Computed values

1. BeCd2ZnSe4 (Pm), -0.75% biaxial strain in the (100) plane: mBJ effective mass of electrons 0.20 m_0
2. ordered RbTa0.5Nb0.5O3 (Fm-3m): DFT-r2SCAN effective mass of electrons 0.42 m_0
3. beta-bismuth monoiodide: r2SCAN+D4 effective mass of electrons 0.21 m_0; vs experimental value: electron mass 0.15 m_e (2.6e+18 carriers per cm³, in the basal plane, Shubnikov-de Haas cyclotron mass)
4. ordered GaP0.125As0.75Sb0.125 (Pmm2): DFT-PBEsol effective mass of electrons 0.03 m_0
5. ordered In0.5Ga0.5YN2 (P-42m): DFT-PBEsol effective mass of electrons 0.21 m_0
6. Ga2Al5As7 (C2), C2 order with 48% unlike pairs: mBJ (remark: doubtful) effective mass of electrons 0.39 m_0
7. h-BN (P63/mmc), +2% uniaxial strain along [11-20]: rev-vdW-DF2 effective mass of electrons 0.53 m_0
8. ScAsSe2Te (R3m): optB88-vdW effective mass of electrons 0.42 m_0
9. Zn3Al2S6 (R3): DFT-r2SCAN effective mass of electrons 0.25 m_0
10. ScH2F (P4/mmm): DFT-r2SCAN effective mass of electrons 0.94 m_0
11. MgGe2ZrO5 (P3m1): rVV10 (remark: doubtful) effective mass of electrons 0.74 m_0
12. Pb6OTe5 (C2/m): DFT-r2SCAN effective mass of electrons 0.18 m_0